Calculated properties

tetragonal Au4BMg2Sc2 (space group I4/mmm), in the unit cell of Mg2Sc2Ir4B; MGGAC; density of states within about 0.2 eV of the Fermi energy 0.499 states/eV per atom
tetragonal Ga7PSb6 (space group I-4m2); SevenNet-0 (machine-learned potential) (remark: without LO-TO splitting); highest phonon wavenumber at q = 0 (without LO–TO splitting) 279 cm^-1
rock salt aluminum nitride; WC; mean atomic volume 8.4 Å³/atom [measured: AlN (P63mc): volume = 10.43 Å³/atom (diffraction)]
tetragonal Ge2NiSnSr (space group I4mm); MACE-MPA-0 (machine-learned potential) (remark: without LO-TO splitting); highest phonon wavenumber at q = 0 (without LO–TO splitting) 213 cm^-1
TiTaWAg (space group P4mm); vdW-DF2; E_f 0.10 eV atom⁻¹
monoclinic Ge2O7ScY (space group C2), -2.4% biaxial strain parallel to (001), zero out-of-plane strain; DD-RSH-CAM; calculated minimum direct energy gap 8.088 eV
hexagonal PPdTi (space group P-62m); GGA-PBEsol; E_f -1.02 eV atom⁻¹
Y2In2AlN5 (space group R-3m), +3% shear strain between [0001] and [11-20]; GGA-PBEsol; energy difference ΔE with respect to the unstrained lattice 3.093 meV/atom; τ_shear 2.664 GPa
orthorhombic Ag2Au3 (space group Immm); GGA-PBEsol; calculated electronic band gap 0.00 eV
tetragonal Te (tellurium) (space group P41); rVV10 (remark: without LO-TO splitting); highest phonon wavenumber at q = 0 (without LO–TO splitting) 146 cm^-1 [measured: Te (P3121): highest zone-centre phonon = 141.2 cm⁻¹ (powder, Raman)]
trigonal Bi2In2S5 (space group P-3m1), in the unit cell of In2Bi2Se5; LDA; density of states within about 0.2 eV of the Fermi energy 0.277 states/eV per atom
rhombohedral F6FeV (space group R-3), biaxial ε_∥ = +1%, (0001) plane; HSE12; highest spin moment of any atom 4.326 Bohr magnetons; energy difference ΔE with respect to the unstrained lattice 0.273 meV/atom; mean in-plane stress σ_∥ (positive = tensile) 0.364 GPa